Calculations on Ac2SeH4 [R-3m] with SevenNet-0 (machine-learned potential) yield a c44 of 21.00 GPa, a Poisson's ratio νH in the Hill approximation of 0.365, a longitudinal wave speed cL in a polycrystal of 3.862 km s⁻¹, a polycrystalline shear wave velocity of 1.780 km s⁻¹ and an elastic-constant Debye temperature TD of 228.7 K.
Calculations on ordered CdSe0.5Te0.5 [P3m1] (sheared by +3% between the [0001] and [11-20] axes) with MACE-MPA-0+D3(BJ) (machine-learned potential) yield an energy relative to the unstrained structure of 0.885 meV per atom and a shear component of the stress tensor of 0.292 GPa.
With r²SCAN, we obtain for Heusler TiFe2Ga ((001) biaxial strain, ε = +1.5%) (remark: doubtful) a volume per atom of 13.4 A^3/atom. Experimentally, unstrained TiFe2Ga (Fm-3m) has a volume of 12.54 Å³/atom (diffraction).
With WC, we obtain for Au2Pb5 [R-3m] a density of states within about 0.2 eV of the Fermi energy of 0.540 states/eV per atom.
With CHGNet 0.3.0 (machine-learned potential), we obtain for Mg2Ge3ZnS6 [P2/m] (under 3 GPa pressure) a volume per atom of 17.9 A^3/atom.
With HSE06, we obtain for Ta3Co7FeAl [P3m1] a density of states within about 0.4 eV of the Fermi energy of 0.430 states/eV per atom, a spin polarization near EF of -6.82 % and a highest spin moment of any atom of 3.146 μ_B.
With revTPSS, we obtain for Ni6SiC2F6 [P-31m] (remark: doubtful: it includes the strain energy of another functional's geometry) a ΔHf of -0.68 eV atom⁻¹.
With r²SCAN+D4, we obtain for Zn3P2O8 [P-1] (-0.75% [010] uniaxial strain) an electron effective mass of 0.43 mₑ.